[RPBE] hexagonal AlNb3C2 (space group P63/mmc), compare: elements: DFT-RPBE band gap energy Eg = 0.00 eV
[RPBE] C15 Ru2La, compare: mixture: DFT-RPBE band gap energy Eg = 0.00 eV [observed: band gap = 0 eV (a metal, no gap)]